Calculated properties

According to PBEsol, ScAlPAs (space group Cm) has a lowest q = 0 optical phonon frequency ν_opt (minus sign if imaginary) of 43.05 cm⁻¹, a mean electronic dielectric constant ε_∞ of 9.456 and a static refractive index n(0) averaged over directions of 3.075.
At the AM05 level, PdSn2 (space group Pnnm) shows a density of electronic states g(E) within roughly 0.2 eV on either side of the Fermi level of 0.425 states/eV per atom.
According to HSE06, SrSnF₆ (space group P312) (+1.8% shear strain between [11-20] and [1-100]) has a calculated direct gap E_g,dir of 8.056 eV.
According to r2SCAN, GdVO₄ (space group P4/nbm) (-2% uniaxial strain along [110]) has an average volume per atom of 12.0 Å^3/atom. When unstrained GdVO4 (I41/amd) is measured, the volume is 13.86 Å³/atom (293 K, diffraction).
At the MACE-MPA-0 (machine-learned potential) level, BaMn₂Sb₂ (space group I4/mmm) (+3% uniaxial strain along [100]) (remark: not the ground state) shows an average volume per atom of 26.5 Å^3/atom.
According to r²SCAN+D3(BJ)-ATM, RbRhS₂ (space group P3̄m1) has a calculated direct gap E_g,dir of 1.535 eV.
According to r2SCAN, In4Sn2TeS (space group I-4) (on the lattice of Ga4Sn2TeS) has an average nearest-neighbor distance ⟨d_NN⟩ of 2.546 Å and an average distance from the In site to its 4 nearest neighbors of 2.614 Å.
At the LDA level, Ca₂MgSe₃ (space group P3̄m1) (remark: without LO-TO splitting) shows a highest-frequency Γ mode without LO–TO splitting of 299 cm⁻¹.
According to MACE-MPA-0 (machine-learned potential), Hf₂MoAg (space group P4/mmm) has an elastic modulus C44 of 58.19 GPa, a polycrystalline Poisson's ratio ν (Hill average) of 0.325, a longitudinal sound speed in the polycrystalline material of 4.115 km s⁻¹, a transverse acoustic velocity v_T in polycrystalline form of 2.097 km s⁻¹ and a Debye temperature Θ_D from the average sound velocity of 261.4 K.
At the r2SCAN level, HfWNb2C4 (space group Pmmm) shows a calculated bandgap of 0.00 eV.
At the r2SCAN level, Ag2Au (space group I4/mmm) (+1% biaxial strain in the (001) plane) (remark: without LO-TO splitting) shows a highest-frequency Γ mode without LO–TO splitting of 151 cm⁻¹.
At the MACE-MPA-0 (machine-learned potential) level, Ca3Ag (space group P-6m2) shows a compression modulus of 21 GPa.